Crystal	Space group	Case	Method	Remark	Volume [Å³ per atom]	measured
tetragonal Rh1 V2	I4/mmm, no. 139	-	SevenNet-0 (machine-learned potential)	-	13.7	-
rhombohedral F6 Mo1 Pb1	R-3m, no. 166	-	r2SCAN	-	13.8	-
rhombohedral Al1 Mn1 O6 Sc2	R3, no. 146	-	r2SCAN	-	10.4	-
rhombohedral Cr1 Fr1 Te2	R-3m, no. 166	-	PBEsol	-	31.7	-
NaAlTiSe4	I-4	-	r2SCAN	-	29.1	-
monoclinic Hg1 S1 Se1 Zn1	Cm, no. 8	-	SevenNet-l3i5 (machine-learned potential)	-	25.2	-
VHg2	I4/mmm	-	MACE-MPA-0 (machine-learned potential)	-	19.7	-
LiHfIrGe	F-43m	-	MACE-MPA-0 (machine-learned potential)	-	15.2	-
tetragonal Ag1 Ta1	P4/nmm, no. 129	-	BLYP	-	19.1	-
cubic In1 N1 V3	Pm-3m, no. 221	-	PBEsol	-	12.6	-
tetragonal In11 Ti5	P4mm, no. 99	-	MACE-MPA-0 (machine-learned potential)	-	20.7	-
La4SnPbO10	P2/m	+4.5% uniaxial strain along [010]	r²SCAN+rVV10	-	13.9	-
tetragonal Co2 Ni2 Pt3	I4mm, no. 107	+1.2% uniaxial strain along [110]	EAM (force field)	-	12.5	-
monoclinic Be1 Cu1 Ga1 Se3	Cc, no. 9	+0.5% biaxial strain in the (001) plane	r2SCAN	-	20.3	-
triclinic C10H8Br2F2N2Ni	P-1, no. 2	at 0.5 GPa	rVV10	-	11.4	-
orthorhombic O3 Sr1 Zr1	Cmcm, no. 63	-	r2SCAN	-	14.0	O3 Sr1 Zr1 (Pnma): volume 13.79 Å³/atom (diffraction)
tetragonal O4 Ta1 Ti1	I-4m2, no. 119	-	PBEsol	-	12.2	-
orthorhombic Ag1 Cu1 In1 Pd1	Pmm2, no. 25	-	SevenNet-0 (machine-learned potential)	-	16.6	-
Hf4MnFe3	P4/mmm	-	HSE06	-	15.6	-
A15 Ta3Sn	-	-	r2SCAN	-	18.6	volume 18.36 Å³/atom (diffraction)
trigonal Pb3 S4 Te2 Zn3	P3m1, no. 156	-	WC	-	27.6	-
tetragonal Ag1 Au8	I4/mmm, no. 139	-1% uniaxial strain along [110]	PET-OMat-S (machine-learned potential)	doubtful: it relaxed to a cell whose proportions differ from the given one's by over 8%	18.0	-
tetragonal Cd4 Pb1 S5	I4/mmm, no. 139	-	r2SCAN	-	21.6	-
triclinic Cu2 Hg1 Se2 Sn1 Te2	P1, no. 1	-	r2SCAN	-	27.4	-